Longitudinal speed of sound: calculated and measured

hcp Tm (P63/mmc). Calculations give 3.08 km/s with vdW-DF3-opt2, 3.13 km/s with r2SCAN, 3 km/s with LDA, 3.07 km/s with PBEsol, 3.06 km/s with vdW-DF2, 3.1 km/s with BEEF-vdW, 3.08 km/s with PBE+D3 and 3.06 km/s with PBE. Measurements give 3.009 km/s (293 K).

Ni2GeO4 (Fd-3m). Calculations give 7.077 km/s with PBEsol, 7.386 km/s with HSE06, 7.366 km/s with r2SCAN, 7.39 km/s with r2SCAN+U and 7.39 km/s with r2SCAN+U, from the elastic constants. In the lab it is 7.14 km/s (spinel, polycrystal).

A15 Nb3Ge. Calculations give 5.65 km/s with AM05, 5.37 km/s with revPBE, 5.63 km/s with MS2, 5.44 km/s with PBE, 5.54 km/s with optB86b-vdW, 5.61 km/s with PBEsol, 5.7 km/s with revTPSS and 5.7 km/s with LDA. Measurements give 5.78 km/s (300 K).

hexagonal LiIO3. Calculations give 3.88 km/s with r2SCAN, 4.002 km/s with PBEsol and 4.065 km/s with PET-OMAD-S (machine-learned potential). Measurements give 3.864 km/s (hexagonal, 298 K, Hill average of single-crystal elastic constants).

perovskite KNiF3 (Pm-3m). Calculations give 6.1 km/s with r2SCAN+U. In the lab it is 6.049 km/s (cubic perovskite, 298 K, isotropic Hill average of measured single-crystal elastic constants, ultrasonic pulse).

BaMgF4 (Cmc21). Calculations give 4.84 km/s with r2SCAN. Experiment gives 4.807 km/s (orthorhombic, 293 K, Hill average of measured single-crystal constants, ultrasonic pulse).

α-Mg3Bi2. Calculations give 3.107 km/s with PBE, 3.21 km/s with PBEsol, 2.719 km/s with SevenNet-0 (machine-learned potential), 3.297 km/s with r2SCAN, 3.196 km/s with PET-OMAD-S (machine-learned potential), 3.112 km/s with PET-OMat-S (machine-learned potential), 3.29 km/s with PET-OMat-S+D3(BJ) (machine-learned potential) and 3.28 km/s with LDA. In the lab it is 3.12 km/s (polycrystal, resonant ultrasound spectroscopy).

spodumene (LiAlSi2O6). Calculations give 9.07 km/s with r2SCAN. Experiment gives 9.2 km/s (spodumene, single crystal, average over directions, extrapolated from high pressure to atmospheric, natural crystal, ultrasonic pulse) and 8410 m/s, or 8.41 km/s (spodumene, isotropic Voigt-Reuss-Hill average from single-crystal elastic constants).

Nb2AlC MAX phase (P63/mmc). Calculations give 7.33 km/s with PBE+D3, 7.17 km/s with rVV10, 7.348 km/s with HSE06, 7.35 km/s with LDA, 7.41 km/s with r2SCAN+D3, 7.34 km/s with r2SCAN, 7.276 km/s with PBEsol and 6.9 km/s with BLYP. Experiment gives 7165 m/s, or 7.165 km/s (211 MAX phase), 7.12 km/s (by ultrasonic pulse echo, on a polycrystal) and 7.125 km/s (polycrystal, ultrasonic speeds of sound).

coesite (SiO2). Calculations give 8.06 km/s with r2SCAN. Experiment gives 8.2 km/s (coesite, 298 K), 8.19 km/s (Voigt-Reuss-Hill average of measured elastic constants) and 7.6 km/s (coesite, polycrystal, bulk density 2.81 g/cm3).

perovskite KNiF3. Calculations give 5.473 km/s with SevenNet-0 (machine-learned potential) and 5.738 km/s with PBE. In the lab it is 6.049 km/s (perovskite, 298 K, Hill average of measured single-crystal constants, ultrasonic pulse).

Bi2O2Se (I4/mmm). Calculations give 3.589 km/s with PET-OMAD-S (machine-learned potential), 3.727 km/s with PBEsol, 3.605 km/s with r2SCAN and 3.728 km/s with PBE+D3(BJ). Experiment gives 3541 m/s, or 3.541 km/s.